Q: What does PBEsol+DMFT give for Fe7Pt in Im-3m?
A: The largest long-lived d-shell local moment in the paramagnetic state is 2.280 μ_B and the maximum equal-time d-shell moment is 2.606 μ_B.

Q: What does DFT (r2SCAN) give for Pt at the Cu position (next to 10 Cu and 2 Rh) in RhCu8 in I4/mmm (1 in 24)?
A: The a-axis length is 7.645 Å, the cell length c is 3.672 Å, the average distance from the dopant site to its 12 nearest neighbors is 2.600 Å and the relative change in volume per atom is 1.459 %.

Q: What does vdW-DF3-opt1 give for Ir2Ni in I4/mmm?
A: The DOS near EF (about ±0.2 eV) is 1.309 states/eV per atom and the mean Fermi speed is 4.008 10⁵ m/s.

Q: What does PBEsol+DMFT give for 3R-MoTe2?
A: The largest long-lived d-shell local moment in the paramagnetic state is 0.065 μ_B and the maximum equal-time d-shell moment is 1.787 μ_B.

Q: What does SevenNet-l3i5 (machine-learned potential) give for Mn4Cr3Ru in Pmmm (remark: doubtful: the cell is unstable against strain in DFT)?
A: The bulk elastic modulus is 167 GPa.

Q: What does hybrid DFT (HSE06) give for MgHf2S4(001) surface in C2/m (11.0 Å film)?
A: The calculated energy band gap is 0.0 eV.

Q: What does optB88-vdW give for ScHCl in R-3m?
A: The DOS near EF (about ±0.4 eV) is 0.267 states/eV per atom.

Task: estimate the vdW-DF-cx result for Co2AgCu in I4/mmm.
Answer: DOS near EF (about ±0.4 eV) 1.148 states/eV per atom, spin polarization near the Fermi level -73.59 % and largest single-site spin moment (m_max) 1.678 μ_B

Q: What does revTPSS give for K2SiAsP in Ima2?
A: The directional harmonic mean hole mass ⟨1/mh*⟩⁻¹ is 0.925 mₑ.

Q: What does DFT-PBEsol give for Hf2WTiO8 in Immm?
A: The lowest q = 0 optical phonon frequency ν_opt (minus sign if imaginary) is -36.47 cm-1.

Task: estimate the HSE12s result for Si at the Sn position in SrSnO3 in R-3c (1 in 8).
Answer: calculated largest Eg near the Fermi energy 3.727 eV and calculated highest occupied to lowest unoccupied eigenvalue gap 3.727 eV
Experimentally, undoped SrSnO3 (Pnma) has a band gap of 4.1 eV.

Q: What does DFT-PBEsol give for a neutral Sn-on-Pd antisite (site 1 of 3) in Pd4NiCuSn2 in Pmmm (32-atom cell)?
A: The DOS near EF (about ±0.4 eV) is 0.487 states/eV per atom.